Zn2STe (space group R3m) | HSE06 | calculated smallest direct gap: 1.264 eV
ZnHg2Mg2Te5 (space group I-4m2, no. 119) | B3PW91 | calculated smallest direct gap: 1.662 eV
AlGa3TeSe3 (space group P3m1, no. 156), under biaxial strain of +1.5% in the (0001) plane | rev-vdW-DF2 (remark: doubtful: the gap is so narrow that the bands may be crossed or inverted) | calculated smallest direct gap: 0.138 eV
8H-SiC, under biaxial strain of -0.8% in the (11-20) plane | DD-PBE0 | calculated smallest direct gap: 3.816 eV [measured: unstrained SiC (cubic, F-43m): smallest direct gap 6.0 eV (300 K)]
NbTaCa4O9 (space group P3c1, no. 158) | HSE06 | calculated smallest direct gap: 5.811 eV
SnBaF6 (space group Fm-3m, no. 225), under biaxial strain of -1.6% in the (111) plane | evGW@r²SCAN | calculated smallest direct gap: 11.89 eV
S (space group Cmcm, no. 63) | r²SCAN+D3(BJ) | calculated smallest direct gap: 1.329 eV
C6N4 (space group P21/c, no. 14) | rVV10 | calculated smallest direct gap: 2.037 eV
SnZr2SSe5 (space group Cm, no. 8), under biaxial strain of +1.6% in the (001) plane | r²SCAN+D3(BJ) (remark: doubtful: the gap is so narrow that the bands may be crossed or inverted) | calculated smallest direct gap: 0.484 eV
HgCsN3O6 (space group R3, no. 146), under biaxial strain of -4.5% in the (0001) plane | TASK | calculated smallest direct gap: 2.834 eV
SnS2 (space group R-3m, no. 166) | vdW-DF-cx | calculated smallest direct gap: 0.907 eV [measured: SnS2 (CdI2 type, P-3m1): smallest direct gap 2.88 eV (single crystal, forbidden direct transitions, optical absorption)]
Ge3Si (space group Pmma, no. 51) | r²SCAN+rVV10 | calculated smallest direct gap: 0.787 eV
MgSn2Br6 (space group C2/m) | M06-SX | calculated smallest direct gap: 3.902 eV | hole eff. mass (directional harmonic avg.): 1.083 m0
HfSn2PtS8 (space group P3m1), +1.2% biaxial strain in the (0001) plane | B1WC | calculated smallest direct gap: 2.314 eV | median ħω of optical transitions: 5.537 eV
B3P2As (space group Pmm2), at 16 GPa | HSE06 | calculated smallest direct gap: 1.932 eV
Sn2SrRb2S4 (space group C2/m, no. 12), under biaxial strain of -1% in the (001) plane | PBEsol | calculated smallest direct gap: 0.921 eV
Pb2MgSeTe2 (space group Immm, no. 71) | PBEsol | calculated smallest direct gap: 0.889 eV
N (space group P63/mmc, no. 194), 0.5 GPa | DD-PBE0 | calculated smallest direct gap: 14.06 eV | median ħω of optical transitions: 19.19 eV [measured: N2 (Pa-3): optical gap 8.5 eV (film, 6 K, VUV absorption)]
HgTeSe2 (space group C2/m, no. 12) | LDA | calculated smallest direct gap: 0.412 eV
Pb3Mg2S5 (space group R3m) | HSE06 | calculated smallest direct gap: 2.179 eV
AuKRbP (space group P21/m, no. 11) | LAK | calculated smallest direct gap: 1.304 eV
C34H44 (space group P-1, no. 2), 1.5 GPa | GW (G0W0 from r²SCAN) | calculated smallest direct gap: 3.141 eV
PbZn3Te4 (space group P-43m, no. 215), cell parameters taken from Cd3PbTe4 | WC (remark: doubtful: the gap is so narrow that the bands may be crossed or inverted) | calculated smallest direct gap: 1.022 eV
Mg2C3 (space group C2/m, no. 12) | HISS | calculated smallest direct gap: 3.487 eV
Sn2La2O7 pyrochlore, applied [001]–[110] shear of +1.5% | HSE06 | calculated smallest direct gap: 4.481 eV | strain energy: 0.873 meV per atom | shear stress τ: 1.364 GPa [measured: unstrained Sn2La2O7 (pyrochlore, Fd-3m): band gap 4.3 eV]
TiHgK2Se4 (space group I-42m, no. 121) | HLE16 | calculated smallest direct gap: 1.732 eV
AlYGeO5 (space group Pbam, no. 55), under biaxial strain of +3% in the (010) plane | HSE06 | calculated smallest direct gap: 5.702 eV
AlGaFe (space group I4mm, no. 107), 4 GPa | r²SCAN+rVV10 | calculated smallest direct gap: 0.663 eV
In4AlN5 (space group Cm), -0.5% biaxial strain in the (001) plane | HSE06 | calculated smallest direct gap: 1.112 eV
BiSbTe3, sheet, +2% uniaxial strain along a shortest lattice vector | HSEsol | calculated smallest direct gap: 1.281 eV
P2TeSeS (space group C2/m, no. 12) | HSE06+D3(BJ) | calculated smallest direct gap: 1.087 eV
Zr2La2O7 (space group Fd-3m, no. 227), 6 GPa | HSE06 | calculated smallest direct gap: 5.647 eV